When the (110) surface of BaFe2S3 in Cmcm (13.5 Å film) is calculated with SevenNet-l3i5 (machine-learned potential), the surface energy is 0.2 J m⁻².
We ran PBEsol on Zn replacing Al in LaAlO₃ (lanthanum aluminum oxide) in Imma (sublattice concentration 1/8) and found that its energy of substitution is 6.4 eV.
When the (1 0 0) face of HfWTe₈ (hafnium tungsten telluride) in P422 (19.4 Å slab) is calculated with PBEsol, the N(E) within ~0.2 eV of E_F is 0.515 states/eV per atom.
We ran PBEsol on the (0 0 1) face of intermetallic FeCo₂ in Cmcm (10.2 Å slab) and found that its surface energy is 2.4 J m⁻².
When a 2D slab of In₅GaSe₃Te₂S is calculated with PBEsol (remark: doubtful: the cell and its end members may not have kept one structure), the mixing enthalpy ΔH_mix with respect to In₆Se₃Te₂S and Ga₆Se₃Te₂S in the same 2D structure is 1.835 meV/atom.
We ran RPBE on the (1 1 0) face of zincblende Si₀.₅Ge₀.₅ (slab thickness 9.9 Å, H-passivated) and found that its IP is 4.5 eV.
When intermetallic RuCuAl in F4̄3m is calculated with HSE06, the calculated ε(lowest unoccupied) − ε(highest occupied) is 0.190 eV.
When paradamite (HZn₂AsO₅) is calculated with r2SCAN, the calculated bandgap energy is 3.1 eV.
When Pb substituting for Al in AlBSb2 in R3m (1 in 7) is calculated with PBE, the N(E) within ~0.4 eV of E_F is 0.187 states/eV per atom.
When a 2D slab of Sn₃ZnO₄ (tin zinc oxide) in I4mm (2-layer) is calculated with PBE0@PBE, the calculated minimum direct band gap is 3.351 eV.
When Sn4S3Se5 in Cm is calculated with LDA (remark: doubtful: it includes the strain energy of another functional's geometry), the formation energy per atom is -0.4 eV atom⁻¹.
When I replacing Se in ordered MgS₀.₅Se₀.₅ in P4̄m2 (sublattice concentration 1/8) is calculated with PBEsol (remark: doubtful), the energy of substitution is 1.8 eV.
We ran PBE0@PBE on a 2D slab of BiSbTe₃ in R3m (2-layer) and found that its calculated minimum direct band gap is 1.188 eV.
We ran PBE on a neutral interstitial H atom in ordered Hf₀.₂₅Zr₀.₇₅O₂ in I4̄2m (24-atom host supercell, chemical potentials taken from the elemental phases) (remark: doubtful: it includes the strain energy of another functional's geometry) and found that its E_f is 3.0 eV.
We ran PBEsol on β-SnF₂ and found that its unit-cell edge length a is 5.039 Å, its length of lattice vector b is 5.059 Å, its unit-cell edge length c is 8.249 Å, its ρ is 4.950 g/cm^3, its mean nearest-neighbour distance is 2.107 Å and its shortest interatomic distance d_min is 2.106 Å. In the lab, it shows a = 4.989, b = 5.139, c = 8.478 Å (diffraction, on the paper's own axes). In the lab, SnF2 (monoclinic, C2/c) shows a density of 4.8749 g/cm³ (single crystal, 293 K, buoyancy).
When the (0 0 1) face of periclase (MgO) (10.5 Å slab) is calculated with PBE+D3(BJ), the surface energy is 1.4 J m⁻². As measured, it has a surface energy of 1.2 J/m² ((001) face, extrapolated to 0 K).
When a neutral missing Br atom in NaBr (sodium bromide) in R3̄m ((111) biaxial strain ε = +1.5%, 32-atom cell, Br-rich limit) is calculated with PBE+D3(BJ) (remark: doubtful: it includes the strain energy of another functional's geometry), the E_f is 4.6 eV.
We ran PBE+D3(BJ) on a 2D slab of PbSn₃O₄ (lead tin oxide) in Amm2 (1 layer thick) (remark: doubtful) and found that its CBM effective mass is 1.82 m₀.
We ran rev-vdW-DF2 on Cr replacing W in WMoSe₂S₂ in P6̄m2 (sublattice concentration 1/4) (remark: doubtful) and found that its unit-cell edge length a is 3.220 Å, its unit-cell edge length c is 12.68 Å, its mean dopant–neighbour distance over the 6 closest atoms is 2.355 Å and its volume change per atom is -1.169 %.
We ran PBEsol on Na3LiScNbN4 in Pm and found that its average bond length from Li to its 7 closest atoms is 2.512 Å and its average bond length from Na to its 7 closest atoms is 2.822 Å.
When a neutral missing C atom (site 1 of 3) in Si₂CGe in Pm (24-atom host supercell, chemical potentials taken from the elemental phases) is calculated with PBEsol (remark: doubtful), the E_f is 0.7 eV.
When Cd replacing In in φ-AgIn₂ (dopant: Cd, 6.25%) is calculated with PBE, the N(E) within ~0.4 eV of E_F is 0.389 states/eV per atom.
When β-Si₃N₄ is calculated with PBE+D3 (remark: doubtful: it includes the strain energy of another functional's geometry), the formation energy per atom is -1.2 eV atom⁻¹. Measurements on Si3N4 (P63/m) find a formation enthalpy of -828 kJ/mol (powder, 298.15 K, fluorine combustion calorimetry).
When the (0 1 0) face of ordered Sc₀.₈In₀.₂N in Immm (4.5 Å slab) is calculated with PBEsol, the surface energy is 1.2 J m⁻².